formula, symmetry, method, volume [Å³ per atom], experiment
Bi2Sb2SeTe5, C2/m, PET-MAD-S 1.6+D3(BJ) (machine-learned potential), 32.8, -
O₉Pb₃Sn₂Zr, "Amm2, orthorhombic", DFT-LDA, 13.6, -
SnSiGe2, R3m, GGA-PBE, 25.8, -
rhombohedral LaGaO3, R-3c, GGA-PBE, 12.2, volume = 11.91 Å³/atom (diffraction)
Ag₂Mg, "Cmcm, orthorhombic", PET-OMAD-S (machine-learned potential), 17.2, -
As₂O₆Pb, "P3̄1m, trigonal", SevenNet-0 (machine-learned potential), 13.3, -
Al₂Pd, "Fm3̄m, cubic", PET-MAD-S 1.6 (machine-learned potential), 17.3, -
As3N5, Imm2, SevenNet-0 (machine-learned potential), 12.0, -
Al₃GePd₂Pt₂, "P1, triclinic", MACE-MPA-0 (machine-learned potential), 14.8, -
Al₅P₄Sb, "Imm2, orthorhombic", GFN1-xTB (tight binding), 21.9, -
GeSiO4, C2221, MACE-MPA-0 (machine-learned potential), 15.7, -
cerussite (PbCO3), Pnma, GGA-PBE, 14.1, volume = 13.50 Å³/atom (diffraction)
Hg₂SeTe₂Zn, "Imm2, orthorhombic", GGA-PBEsol, 30.2, -
wurtzite InSb, -, MACE-MPA-0+D3(BJ) (machine-learned potential), 34.7, InSb (F-43m): volume = 33.85 Å³/atom (diffraction)
HfN₃NbTi, "Imm2, orthorhombic", r2SCAN meta-GGA, 10.7, -
MnPV, "P4/nmm, tetragonal", GGA-PBE, 12.1, -